Computed values

With OFR2, we obtain for Nb4CN3 (Fmm2) an atomic volume of 10.9 A^3/atom.
With MACE-MPA-0 (machine-learned potential), we obtain for InBiS3 (Pnma) a Debye temperature from elastic constants of 175.2 K.
Calculations on Sc3RuAg2 (P4/mmm) with LAK yield an electronic density of states near the Fermi level (within about 0.2 eV) of 0.615 states/eV per atom.
Calculations on NbVO5 (Ama2) (+1.2% biaxial strain in the (001) plane) with mBEEF yield a calculated bandgap of 2.43 eV.
With PBEsol, we obtain for ZrTiW2Si2 (P4mm) (remark: without LO-TO splitting) a highest phonon wavenumber at q = 0 (without LO–TO splitting) of 399 cm⁻¹.
Calculations on ordered Mg0.5Zn0.5Te0.25S0.75 (Cm) with PBEsol+D3(BJ) (remark: doubtful: it includes the strain energy of another functional's geometry) yield a heat of formation of -0.96 eV atom⁻¹.
With PBEsol, we obtain for Rb2CrF5 (P4/mmm) (+4.5% biaxial strain in the (001) plane) an atomic volume of 20.1 A^3/atom. As measured, unstrained Rb2CrF5 (Pnma) has a volume of 16.11 Å³/atom (diffraction).
Calculations on InAl2P3 (I-4m2) (+1% uniaxial strain along [001]) with PBEsol yield a strain energy of 0.470 meV per atom and an applied uniaxial stress (σ > 0 for tension) of 0.722 GPa.
With PBEsol+D3(BJ), we obtain for LaSr2Ca3 (P4/mmm) an atomic volume of 40.3 A^3/atom.
Calculations on Be2CuInTe4 (I-42m) with GAM yield an average ε_∞ of 9.312 and an isotropically averaged refractive index n(λ → ∞) of 3.052.
Calculations on ZrAuAl (F-43m) (-1% biaxial strain in the (001) plane) with WC yield an atomic volume of 20.2 A^3/atom.
With HSE06, we obtain for In2Al3P4Sb (R3m) (+2% biaxial strain in the (11-20) plane) a calculated E_g (direct) of 0.915 eV, a strain energy of 8.937 meV per atom and an average in-plane stress (tensile positive) of 2.905 GPa.
Calculations on IrPtNiSi3 (R3m) with r2SCAN yield a calculated bandgap of 0.00 eV.
Calculations on BiTaO4 (Cm) with PBEsol yield a heat of formation of -2.20 eV atom⁻¹.
With PET-OMat-S+D3(BJ) (machine-learned potential), we obtain for ordered Cs0.25K0.75H (I4/mmm) ((001) plane strained biaxially by +2.4%) an atomic volume of 25.6 A^3/atom.
Calculations on BAl6Sb3As4 (C2/m) with AM05 yield an electronic density of states near the Fermi level (within about 0.4 eV) of 0.378 states/eV per atom.
Calculations on CaHOF (R3m) ((0001) plane strained biaxially by +0.8%) with r²SCAN+D4 yield an atomic volume of 13.7 A^3/atom.
With HSE06, we obtain for MgTaCu2 (Pmmm) a bulk modulus B_0 of 111 GPa.
With PBEsol, we obtain for Sc2GeO5 (Cmc21) a static ε_r of 15.2.
With HSE06, we obtain for Cd2ZnSeTeS (Cc) a mass density of 5.314 g/cm^3, an average nearest-neighbor distance of 2.495 Å, an a-axis lattice constant of 12.86 Å, a cell length b of 7.382 Å, a unit-cell edge length c of 6.963 Å and a lattice parameter β (conventional cell) of 90.57 deg.
Calculations on TiNb2Mo3 (Amm2) with PBEsol yield an electronic density of states near the Fermi level (within about 0.2 eV) of 0.967 states/eV per atom, a Voigt–Reuss–Hill shear modulus of 66.10 GPa, a Hill-averaged Young's modulus of 179.7 GPa, a ħω_p (directional average) of 6.419 eV, a direction-averaged resistivity scaling figure of merit (ρ_0λ) of 6.735 10⁻¹⁶ Ω m² and a ν_H of 0.359.
Calculations on AgIrS2 (R-3m) with MS-B86bl yield an atomic volume of 19.7 A^3/atom.
Calculations on NaH3N3C3O3Cl (R3m) ((0001) plane strained biaxially by -2.25%) with r2SCAN yield an atomic volume of 13.2 A^3/atom.
Calculations on Pt4Pd3In (I4/mmm) with AM05 yield an atomic volume of 15.2 A^3/atom.
With HISS, we obtain for Pb2CrSbO6 (C2/m) (remark: doubtful) an average electron effective mass of 0.51 m_0.
With HSE06+D3(BJ), we obtain for ordered In0.5Ga0.5Te (P3m1) a calculated bandgap of 0.73 eV.
With Stillinger-Weber (force field), we obtain for Cd4SSe3 (Pm) (-0.8% biaxial strain in the (001) plane) an atomic volume of 26.7 A^3/atom.
Calculations on ordered Mg0.5Zn0.5S0.5Se0.5 (R3m) ((10-10) plane strained biaxially by +1.5%) with CHGNet 0.3.0 (machine-learned potential) yield a strain energy of 1.892 meV per atom and an average in-plane stress (tensile positive) of 0.845 GPa.
With PET-MAD-S 1.6 (machine-learned potential), we obtain for MgHf4InN2 (P-6m2) a Voigt–Reuss–Hill shear modulus of 73.48 GPa, a Hill-averaged Young's modulus of 182.6 GPa, an elastic stiffness c11 of 235.5 GPa, an elastic stiffness c12 of 53.87 GPa, an elastic stiffness c13 of 67.98 GPa and an elastic stiffness c33 of 213.1 GPa.
Calculations on InVO4 (F-43m) with HSE06 yield a minimum optical phonon frequency ω_min at the Γ point (imaginary modes negative) of -47.32 cm⁻¹.
With PET-OMat-S (machine-learned potential), we obtain for WCo2 (Immm) a heat of formation of 0.04 eV atom⁻¹.
Calculations on Na2SbInTe4 (P2/m) with MACE-MPA-0 (machine-learned potential) yield a heat of formation of -0.52 eV atom⁻¹.